ordered In₀.₅Ga₀.₅N (Cm), Sn on the Ga site (Sn_Ga) (site 2 of 3), 1 in 9; r2SCAN+D3(BJ)-ATM; calculated largest Eg near the Fermi energy: 0.590 eV; calculated HOMO-LUMO gap: 0.000 eV [lab value: In0.5Ga0.5N (alloy, wurtzite, P63mc): band gap = 1.75 eV (film, 295 K, optical absorption)]
Mg₄TiN₄ (P4̄3m), C on the N site (C_N), 6.25% C; PBE; calculated largest Eg near the Fermi energy: 1.607 eV; calculated HOMO-LUMO gap: 0.000 eV
TiSiC₂ (Cm), N on the C site (N_C) (site 8 of 8), 1 in 24; LDA; calculated largest Eg near the Fermi energy: 0.377 eV; calculated HOMO-LUMO gap: 0.000 eV
beta-germanium nitride (P6₃/m), O on the N site (O_N) (site 2 of 2), 1 in 16; PBE+D3(BJ); calculated largest Eg near the Fermi energy: 1.315 eV; calculated HOMO-LUMO gap: 0.000 eV